Simulation summary

Within hybrid DFT (HSE06), ordered In<sub>0.2</sub>Ga<sub>0.8</sub>Sb (R3m, No. 160) is found to have a volume of 30.1 Å³ per atom. CdIn<sub>2</sub>Se<sub>4</sub> (I4/m, No. 87) was studied in hybrid DFT (HSE06), where its volume equals 30.2 Å³ per atom. V3Si2Ge4 (C2) was studied in r2SCAN-L, where its volume equals 13.9 Å³ per atom. Within BEEF-vdW, MgZnCd<sub>2</sub>S<sub>3</sub>Se (Cm, No. 8) is found to have a volume of 25.0 Å³ per atom. ScZn<sub>2</sub> (P-62m, No. 189) was studied in DFT (r2SCAN), where its volume equals 17.0 Å³ per atom. CdCN<sub>2</sub> (R-3m, No. 166) (under biaxial strain of +1.6% in the (11-20) plane) was studied in DFT (r2SCAN), where its volume equals 13.5 Å³ per atom. Experimentally, unstrained CdCN2 (R-3m) has a volume of 13.10 Å³/atom (diffraction). Pd<sub>7</sub>Pb (I4/mmm, No. 139) was studied in PET-OMAD-S (machine-learned potential), where its volume equals 15.5 Å³ per atom. ordered Sc<sub>2</sub>Te<sub>2.5</sub>S<sub>0.5</sub> (P-1, No. 2) was studied in PET-OMAD-S (machine-learned potential), where its volume equals 26.7 Å³ per atom. Within hybrid DFT (HSE06), Ti<sub>6</sub>Si<sub>2</sub>C (P4/mmm, No. 123) is found to have a volume of 14.5 Å³ per atom. Within DFT-PBEsol, LaRu2GeP (I4mm) (+2% biaxial strain in the (001) plane) is found to have a volume of 17.8 Å³ per atom. CuNiSi<sub>4</sub> (R-3m, No. 166) was studied in optPBE-vdW, where its volume equals 14.6 Å³ per atom. Within WC, NiAs-type MgS is found to have a volume of 17.9 Å³ per atom. Measurements on MgS (Fm-3m) find a volume of 17.61 Å³/atom (diffraction). HfZr2Cu (P4/mmm) was studied in DFT-PBEsol, where its volume equals 19.3 Å³ per atom. epsilon-Ti2N (P42/mnm) (-1.5% uniaxial strain along [110]) was studied in r2SCAN-L, where its volume equals 12.2 Å³ per atom. Measurements on unstrained Ti2N (P42/mnm) find a volume of 12.37 Å³/atom (diffraction). SnSi3 (P-4m2) (at 1 GPa) was studied in vdW-DF-C09, where its volume equals 23.5 Å³ per atom. PbCd<sub>4</sub>Te<sub>4</sub>Se (Imm2, No. 44) was studied in PET-MAD-S 1.6+D3(BJ) (machine-learned potential), where its volume equals 35.5 Å³ per atom. TiVGe<sub>4</sub> (F222, No. 22) was studied in PET-OMAD-S (machine-learned potential), where its volume equals 14.9 Å³ per atom. Zr5VN6 (P-3m1) was studied in DFT (LDA) (remark: not the ground state; doubtful), where its volume equals 11.1 Å³ per atom. cubic Na<sub>3</sub>Sb (+1% [001] uniaxial strain) was studied in DFT (LDA), where its volume equals 24.4 Å³ per atom. When unstrained Na3Sb (P63/mmc) is measured, the volume is 29.48 Å³/atom (diffraction). CaPbC4N4S4 (C2) was studied in r2SCAN+SOC, where its volume equals 18.2 Å³ per atom. Within DFT (r2SCAN), In<sub>4</sub>GaAs<sub>3</sub>Sb<sub>2</sub> (R3m, No. 160) (under biaxial strain of +0.5% in the (11-20) plane) is found to have a volume of 30.2 Å³ per atom. Within DFT (LDA), ordered PbSe<sub>0.5</sub>Te<sub>0.5</sub> (R-3m, No. 166) is found to have a volume of 29.5 Å³ per atom. Within OFR2, Ta<sub>2</sub>W<sub>5</sub> (R-3m, No. 166) is found to have a volume of 16.2 Å³ per atom. WC-type ZrS (under biaxial strain of -1% in the (10-10) plane) was studied in r2SCAN+SOC, where its volume equals 17.7 Å³ per atom. As measured, unstrained ZrS (P4/nmm) has a volume of 19.88 Å³/atom (diffraction). Within HSEsol, AgSn<sub>2</sub> (Fm-3m, No. 225) (under biaxial strain of -1.6% in the (111) plane) is found to have a volume of 25.1 Å³ per atom. CsNaPH (P3m1, No. 156) (P = 2 GPa) was studied in PBEsol+D4, where its volume equals 23.1 Å³ per atom. Within HSEsol, TiMoPtAl<sub>3</sub> (Amm2, No. 38) is found to have a volume of 14.7 Å³ per atom. scheelite-type YVO<sub>4</sub> (-2% [001] uniaxial strain) was studied in DFT-PBEsol, where its volume equals 11.5 Å³ per atom. Experiment gives unstrained YVO4 (I41/amd) a volume of 13.28 Å³/atom (diffraction). In<sub>4</sub>NPAs<sub>2</sub> (P3m1, No. 156) (under biaxial strain of -1.5% in the (10-10) plane) was studied in DFT-PBEsol, where its volume equals 23.7 Å³ per atom. SrNb<sub>2</sub>O<sub>6</sub> (C2/m, No. 12) was studied in DFT (r2SCAN), where its volume equals 14.7 Å³ per atom. Measurements on SrNb2O6 (P21/c) find a volume of 13.18 Å³/atom (diffraction). Within WC, Y3Au2In (P4/mmm) (-1% biaxial strain in the (100) plane) is found to have a volume of 23.0 Å³ per atom. Within DFT (LDA), L10 CoPt (P4/mmm, No. 123) is found to have a volume of 12.6 Å³ per atom. As measured, it has a volume of 13.34 Å³/atom (diffraction).